MACE-MPA-0 (machine-learned potential) predicts that ordered Al₀.₅In₀.₅GaO₃ (space group R3, rhombohedral) has an atomic volume of 10.4 Å³/atom.

MACE-MPA-0 (machine-learned potential) gives the zirconium niobium nitride ZrNbN₂ (space group P4/mmm, tetragonal) ((001) biaxial strain, ε = +2.4%) a lowest Γ-point phonon frequency excluding acoustic modes (imaginary reported as negative) of 29.98 cm^-1.

DFT (PBE) predicts that the barium lead zirconium oxide Ba₂PbZrO₆ (space group P4/mmm, tetragonal) has a calculated smallest valence-to-conduction band gap at the same k-point of 1.873 eV.

PET-OMat-S+D3(BJ) (machine-learned potential) predicts that Na5H7Se4O18 (space group P-1) (+1.2% biaxial strain in the (010) plane) has a total energy per atom referenced to zero strain of 0.649 meV/atom and a mean biaxial stress (tension positive) of 0.699 GPa.

rSCAN predicts that CrSBr (space group Pmmn, orthorhombic) (uniaxially strained by -0.8% along [001]) has a magnetization M of 1.00 μB per atom. In the lab, unstrained CrSBr (orthorhombic layered van der Waals, Pmmn) shows a saturation moment per atom of 0.9167 μB (single crystal, in a saturating field, magnetization).

DFT-LDA predicts that a sheet of Ge2PBr (-1% biaxial strain in its plane) has an electron affinity χ of 4.56 eV.

PET-MAD-S 1.6 (machine-learned potential) predicts that ordered Ba₀.₅Sr₀.₅PbO₃ (space group Imm2, orthorhombic) (strained +1.5% in shear between [100] and [010]) has a total energy per atom referenced to zero strain of 0.444 meV/atom and a shear stress of 0.596 GPa.

r2SCAN meta-GGA predicts that the lutetium yttrium tantalum oxide LuYTa₂O₈ (space group C2, monoclinic) (remark: without LO-TO splitting) has an ω_max(Γ) of 822 cm^-1.

SevenNet-l3i5 (machine-learned potential) gives ordered InGa₀.₅Al₀.₅S₃ (space group R3, rhombohedral) (remark: without LO-TO splitting) an ω_max(Γ) of 333 cm^-1.

SevenNet-l3i5 (machine-learned potential) gives Al2Co (space group P-3m1) (remark: without LO-TO splitting) an ω_max(Γ) of 353 cm^-1.

DFT-LDA predicts that CrIr3 (space group Pm-3m) has a lowest Γ-point phonon frequency excluding acoustic modes (imaginary reported as negative) of 125.1 cm^-1.

DFT (PBEsol) predicts that a two-dimensional crystal of gallium selenide GaSe has a calculated Eg of 2.11 eV.

DFT (PBE) gives Co3Cu3Sn2 (space group Pmm2) (-2.4% uniaxial strain along [100]) an average DOS within approximately ±0.2 eV of the Fermi level of 0.821 states/eV per atom, a spin polarization around the Fermi energy of -38.00 % and a largest local spin magnetic moment μ_spin of 0.999 μ_B.

AM05 predicts that ScCd4 (space group I4/m) (-3% uniaxial strain along [001], other dimensions held) (remark: doubtful: it includes the strain energy of another functional's geometry) has a total energy per atom referenced to zero strain of 11.38 meV/atom.

r2SCAN meta-GGA predicts that the titanium chromium nitride Ti₄CrN₅ (space group I4/m, tetragonal) has an average DOS within approximately ±0.2 eV of the Fermi level of 0.436 states/eV per atom, a spin polarization around the Fermi energy of 9.52 % and a largest local spin magnetic moment μ_spin of 2.608 μ_B.

vdW-DF-C09 predicts that SnMoS4 (space group P-6m2) (-2.4% biaxial strain in the (0001) plane) has an atomic volume of 18.8 Å³/atom.

GFN1-xTB (tight binding) gives ordered Si₁.₅Ge₀.₅C (space group P3m1, trigonal) (pressurized to 1.5 GPa) a calculated Eg of 0.00 eV.

SevenNet-l3i5+D3(BJ) (machine-learned potential) predicts that ordered Sr₀.₅Ca₀.₅SnO₃ (space group P4/mmm, tetragonal) has an atomic volume of 13.4 Å³/atom.

r2SCAN meta-GGA gives the La-Pd-Ga compound LaPd₂Ga₃ (space group P6/mmm, hexagonal) ((101̄0) biaxial strain, ε = +1.2%) an average DOS within approximately ±0.2 eV of the Fermi level of 0.381 states/eV per atom, a total energy per atom referenced to zero strain of 3.456 meV/atom and a mean biaxial stress (tension positive) of 2.425 GPa.

DFT-LDA gives the lanthanum zirconium oxide La₂Zr₂O₇ (space group Fd3̄m, cubic) (uniaxially strained by +1% along [111]) a calculated Eg of 3.83 eV.

DFT (PBEsol) predicts that TaNb₂CN₂ (space group P6̄m2, hexagonal) has a lowest Γ-point phonon frequency excluding acoustic modes (imaginary reported as negative) of 134.1 cm^-1.

TASK predicts that HgZnS2 (space group P63mc) has an electron effective mass m* of 0.16 m₀.

PET-OMAD-S (machine-learned potential) gives the Ag-Cu-Al compound AgCuAl (space group P3m1, trigonal) (uniaxially strained by +1.2% along [0001]) a total energy per atom referenced to zero strain of 1.129 meV/atom and a stress along the uniaxial loading direction (positive for tension) of 2.142 GPa.

PET-MAD-S 1.6 (machine-learned potential) gives PbSi₃C₄ (space group Amm2, orthorhombic) (remark: without LO-TO splitting) an ω_max(Γ) of 862 cm^-1.

HSE06@PBE gives tetragonal K₂SnBr₆ (uniaxially strained by +2% along [100]) a calculated smallest valence-to-conduction band gap at the same k-point of 2.556 eV.

DFT (PBEsol) predicts that ordered Ge₁.₅Si₁.₅N₄ (space group R3, rhombohedral) ((0001) biaxial strain, ε = -1.2%) (remark: doubtful) has a total energy per atom referenced to zero strain of 5.357 meV/atom.

DFT-LDA predicts that SnReS2Se2 (space group P3m1) has an average DOS within approximately ±0.4 eV of the Fermi level of 0.495 states/eV per atom.

PET-OMAD-S (machine-learned potential) predicts that the Na-Zn-Sn compound Na₆ZnSn₂ (space group C2/m, monoclinic) has an enthalpy of formation of -0.17 eV per atom.

DFT (PBEsol) gives ordered PdTe₀.₅Se₀.₅ (space group P6̄m2, hexagonal) (pressurized to 3 GPa) a cell length a of 4.237 angstrom, a c of 17.34 angstrom, a crystallographic density Dx of 7.752 g/cm^3 and an avg. NN distance rNN of 2.492 angstrom.

r²SCAN+rVV10 gives the bismuth aluminum oxide BiAlO₃ (space group P6₃/mmc, hexagonal) (same cell size and shape as LuAlO₃) an electron effective mass m* of 0.28 m₀.

DFT (PBE) predicts that YPS₄ (space group I4̄, tetragonal) has an atomic volume of 24.6 Å³/atom. Experimentally, YPS4 (I41/acd) has a volume of 22.47 Å³/atom (diffraction).

DFT (PBE) predicts that Mn₂AsCl (space group P4mm, tetragonal) (biaxially strained by +2.4% in the (001) plane, cell otherwise fixed) has a magnetization M of 0.00 μB per atom.